Computed values

When a sheet of Pt3SeS5 (+2.25% biaxial strain in its plane) is calculated with HSE06@PBE (remark: doubtful), the electron affinity is 4.57 eV.
When rock-salt silver(I) fluoride (Fm-3m) is calculated with MS2, the calculated energy gap is 0.00 eV. Experiment gives it a band gap of 2.8 eV (4.8 K).
When WNiAl2 (Fm-3m) is calculated with MACE-MPA-0 (machine-learned potential), the mean atomic volume is 13.5 Å³/atom.
When YNbO4 (yttrium niobate) (P-4m2) is calculated with PBE0, the calculated minimum direct band gap is 4.149 eV. Experiment gives YNbO4 (C2/c) a band gap of 4.4 eV (transmittance).
When KSn4P3O12 (R3c) is calculated with revTPSS (remark: doubtful: the result may have an error that comes from the set-up or the analysis), the electron effective mass m* is 1.41 m0.
When CdZnGe2O6 (R3) (on the lattice of CdZnSn2O6) is calculated with PBEsol (remark: doubtful), the m_h* (harmonic average over directions) is 1.961 m0.
When RbNiFeAs2 (I-4m2) (in the KNiFeAs2 lattice) is calculated with PBE, the N(E) within ~0.2 eV of E_F is 0.501 states/eV per atom.
We ran EAM (force field) on Fe6CoPt (Amm2) and found that its mean atomic volume is 11.5 Å³/atom.
We ran PBE on Ge2N2O (Cmc21) and found that its longest center-to-vertex distance in the Ge coordination polyhedron is 1.861 Å.
When CoFe3B4 (Pm) (-2.4% equibiaxial strain in (010)) is calculated with MACE-MPA-0 (machine-learned potential), the energy relative to the unstrained structure is 9.737 meV per atom and the mean in-plane normal stress in the tension-positive convention is -8.883 GPa.
When RbLaS2 (R-3m) ([0001] axis strained uniaxially by -0.8%) is calculated with PBE, the m_h* (harmonic average over directions) is 0.773 m0.
When a sheet of GeSb2STe3 is calculated with PBEsol (remark: doubtful), the electron affinity is 4.28 eV.
We ran PBEsol on tetragonal PTO (+1% equibiaxial strain in (110)) (remark: doubtful) and found that its electron effective mass m* is 0.85 m0.
When Au2TiMoO6 (P4/mmm) is calculated with r2SCAN (remark: doubtful), the N(E) within ~0.2 eV of E_F is 0.203 states/eV per atom.
We ran PBEsol on Pb2SeTe (R-3m) (ε_biax = +2% in the (0001) plane, all other strains zero) and found that its mean nearest-neighbour (NN) spacing is 3.145 Å, its minimum distance from Pb to its nearest neighbors is 3.110 Å and its longest center-to-vertex distance in the Pb coordination polyhedron is 3.248 Å.
We ran LAK on LiPt7 (Fm-3m) and found that its N(E) within ~0.2 eV of E_F is 1.078 states/eV per atom.
We ran PBEsol on rock-salt GeS (Fm-3m) and found that its mean atomic volume is 19.0 Å³/atom. Measurements on GeS (Pnma) find a volume of 20.48 Å³/atom (diffraction).
We ran LDA on HfMo2ReS8 (P3m1) and found that its N(E) within ~0.4 eV of E_F is 0.284 states/eV per atom and its max. atomic spin moment m_s is 0.002 μB.
When LaBiFe2O6 (R3) (-4.5% biaxial strain in the (11-20) plane, other dimensions held) is calculated with PBE, the electron effective mass m* is 1.17 m0.
When Al3Sb2Bi (I-4m2) is calculated with HSE06@PBE, the calculated energy gap is 1.22 eV.
We ran PBEsol on anti-CdCl2-type Cs2O (R-3m) (+1% biaxial strain in the (0001) plane) and found that its calculated minimum direct band gap is 1.470 eV. Experimentally, unstrained Cs2O (R-3m) has a smallest direct gap of 2.2 eV (powder, 4.2 K, optical absorption).
When AgZn2GaO4 (P2/m) is calculated with PET-OMat-S (machine-learned potential), the mean atomic volume is 11.8 Å³/atom.
We ran PBEsol on BaPbSn2O6 (Amm2) (remark: doubtful) and found that its m_h* (harmonic average over directions) is 1.406 m0.
We ran PW91 on a sheet of Bi2Te3 (bismuth telluride) (biaxially strained in plane by +1%) and found that its ionization potential is 5.49 eV.
We ran PBE on CuCr2O4 (copper chromite) (Imma) (remark: doubtful) and found that its N(E) within ~0.4 eV of E_F is 0.566 states/eV per atom.
When MgLi2Sn (Fm-3m) is calculated with PBE, the E_f is -0.34 eV/atom.
We ran r2SCAN on VTa2NbN4 (P3m1) (at 6 GPa) and found that its mean atomic volume is 12.1 Å³/atom.
We ran PBE on Pd2Ga (P-62m) and found that its N(E) within ~0.2 eV of E_F is 0.464 states/eV per atom.
We ran PBEsol on hcp technetium (P63/mmc) ([1-100] axis strained uniaxially by +2.4%) and found that its mean atomic volume is 14.1 Å³/atom. Experimentally, unstrained Tc (P63/mmc) has a volume of 14.30 Å³/atom (diffraction).
We ran r²SCAN+rVV10 on Ta3Sb2 (R-3m) and found that its mean atomic volume is 21.1 Å³/atom.
We ran HSE06@PBE on a sheet of WS2 (tungsten disulfide) and found that its calculated minimum direct band gap is 2.318 eV.
When MoW2O9 (Cmmm) ([001] axis strained uniaxially by -1.5%) is calculated with PET-OMat-S (machine-learned potential), the mean atomic volume is 15.3 Å³/atom.